Calculated properties

DFT-LDA run on (110) rock-salt PuTe surface, 10.9-Å-thick slab finished: workfunction = 3.34 eV
r²SCAN run on Pt, slab cut parallel to the (111) plane, approx. thickness 9 Å, Co instead of the outermost Pt finished: workfunction = 4.47 eV
r²SCAN run on (100) BiIn3Sn surface in C2/m, 11.4-Å-thick slab finished: workfunction = 4.05 eV
r2SCAN+SOC run on (110) MoRuV surface in P4/nmm, 8.5-Å-thick slab finished: workfunction = 4.64 eV
r²SCAN run on Ti2W2C3 in C2/m, (001) surface, 10.3 Å film finished: workfunction = 4.06 eV
HLE17 run on (110) CuNiSc surface in I4mm, 11.3-Å-thick slab finished: workfunction = 3.66 eV
DFT-LDA run on (100) Ca2N2Zn surface in I4/mmm, 5.3-Å-thick slab finished: workfunction = 3.56 eV
HSE run on Ta2Ru3Al in P4/mmm, (101) surface, 8.8 Å film finished: workfunction = 3.65 eV
HSEsol run on (001) Pd12W surface in Im-3, 11.0-Å-thick slab finished: workfunction = 5.05 eV
N12 run on (101) CoFe4Si surface in P4/mmm, 10.6-Å-thick slab finished: workfunction = 3.74 eV
DFT-LDA run on Se2Ta in Cmce, ultrathin sheet, layer count 1 finished: workfunction = 5.65 eV [expt.: Se2Ta (P63/mmc): work function 5.5 eV (film, 4 layers, in-situ ultraviolet photoemission)]
GGA-PBEsol run on (11-20) Sc2SeTe surface in P6_3/mmc, 7.8-Å-thick slab finished: workfunction = 3.46 eV
DFT-LDA run on (100) AuBaNiSn2 surface in P4/nmm, 4.7-Å-thick slab finished: workfunction = 3.12 eV
SCAN+rVV10 run on Sr2Pd4As3 in I-4m2, (100) surface, 8.5 Å film finished: workfunction = 3.95 eV
GGA-PBEsol run on LaAu2ZnAl in I-4m2, (100) surface, 6.3 Å film finished: workfunction = 3.86 eV
r2SCAN+SOC run on (10-10) PdScY surface in P-62m, 6.1-Å-thick slab finished: workfunction = 2.99 eV